DFT results

Formula & Symmetry & measured & Functional & Volume [Å³ per atom] \\
\hline
SnHgMgSe$_4$ & I$\bar{4}$, No. 82 & - & r²SCAN+rVV10 & 27.7 \\
GaRu$_{47}$Co$_{16}$ & Cm, No. 8 & - & r2SCAN & 12.8 \\
BiInS & Pnma & - & r²SCAN+rVV10 & 28.8 \\
K$_3$VO$_4$ (potassium orthovanadate) & I$\bar{4}$2m, No. 121 & volume = 17.82 Å³/atom (diffraction) & HSE06 & 20.3 \\
CrMnF$_5$ & C2/c, No. 15 & volume = 12.86 Å³/atom (diffraction) & r²SCAN+U & 12.9 \\
LaIrIn4 & Pmma & - & r2SCAN & 23.6 \\
Pd8Ge3 & P-3 & - & r2SCAN & 15.0 \\
Heusler SnPd$_2$Y & - & volume = 18.81 Å³/atom (diffraction) & r2SCAN & 19.2 \\